Computed values

We ran HSE06 on Ta substituting for Sn in Cu2ZnSnS4 (Pmn21) (1 in 4) (remark: doubtful: it includes the strain energy of another functional's geometry) and found that its substitution energy is -0.5 eV.

When substitutional Ag on the vanadium site in GdVO<sub>4</sub> (I4<sub>1</sub>/amd, #141) (1-in-6 replacement) is calculated with HSE06 (remark: doubtful), the theoretical largest energy gap near the Fermi level is 1.485 eV.

We ran r2SCAN on Mo<sub>3</sub>FeAl<sub>2</sub>C<sub>2</sub> (Cm, #8) and found that its mean density of states in a window of roughly ±0.4 eV centred on E<sub>F</sub> is 0.551 states/eV per atom.

We ran PBEsol on TaW5Pt2 (P-4m2) and found that its theoretical bandgap energy is 0.0 eV.

We ran PET-OMat-S (machine-learned potential) on Ca<sub>6</sub>SeTe<sub>5</sub> (C2/m, #12) and found that its K<sub>0</sub> is 38 GPa.

We ran HSE06 on substitutional Zn on the Cu site in stannite Cu<sub>2</sub>CdGeSe<sub>4</sub> (I-42m, #121) (1-in-8 replacement) (remark: doubtful) and found that its theoretical largest energy gap near the Fermi level is 0.677 eV. In the lab, undoped Cu2CdGeSe4 (tetragonal stannite, I-42m) shows a band gap of 1.2 eV (single crystal, 300 K, optical absorption).

We ran r2SCAN on Sr<sub>4</sub>Ag<sub>4</sub>TeS<sub>3</sub>Br<sub>4</sub> (I4mm, #107) (remark: doubtful: the cell and its end members may not have kept one structure) and found that its ΔH<sub>mix</sub> relative to SrAgTeBr (P4/nmm) and SrAgSBr (P4/nmm) is 14.64 meV/atom.

We ran HSE06 on the neutral Zn vacancy (site 1 of 2) in MgIr<sub>4</sub>Zn<sub>2</sub>Ga (P4/mmm, #123) (simulation box of 32 atoms) and found that its mean density of states in a window of roughly ±0.4 eV centred on E<sub>F</sub> is 0.371 states/eV per atom.

When InTiF<sub>5</sub> (Imm2, #44) is calculated with PBEsol (remark: doubtful), the m<sub>e</sub>* is 3.07 m_0.

When NbPo2H (R3m) is calculated with rev-vdW-DF2 (remark: without LO-TO splitting), the ω<sub>max</sub>(Γ) is 829 cm-1.

We ran r2SCAN on In<sub>7</sub>HgP<sub>4</sub>As<sub>4</sub> (P1, #1) (intermediate pair) and found that its lattice parameter along the a axis is 8.410 angstrom, its b-axis lattice constant is 8.434 angstrom, its lattice parameter c is 12.87 angstrom and its d<sub>min</sub>(Hg–Hg) is 5.955 angstrom.

We ran PBEsol on Mo substituting for Ga in zinc-blende GaAs (F-43m) (1 in 16) and found that its substitution energy is 2.9 eV.

When La<sub>4</sub>Y<sub>4</sub>Bi<sub>3</sub>Sb (I4mm, #107) is calculated with HISS, the mean density of states in a window of roughly ±0.4 eV centred on E<sub>F</sub> is 0.626 states/eV per atom and the ΔH<sub>mix</sub> relative to LaYBi (P4/nmm) and LaYSb (P4/nmm) is 1.173 meV/atom.

When Nb<sub>2</sub>RuTe<sub>4</sub> (C2/m, #12) is calculated with PBEsol, the ΔH<sub>f</sub> is -0.4 eV atom⁻¹.

When KReCl<sub>6</sub> (Fm-3m, #225) is calculated with LDA, the mean density of states in a window of roughly ±0.4 eV centred on E<sub>F</sub> is 0.567 states/eV per atom, the spin polarization ratio near the Fermi energy is 82.74 % and the maximum local spin moment is 1.305 μ_B.

When the (001) surface of SrPd5Bi2 (Immm) (5.7 Å film) is calculated with HSE06 (remark: doubtful: it includes the strain energy of another functional's geometry), the surface energy is 1.0 J m-2.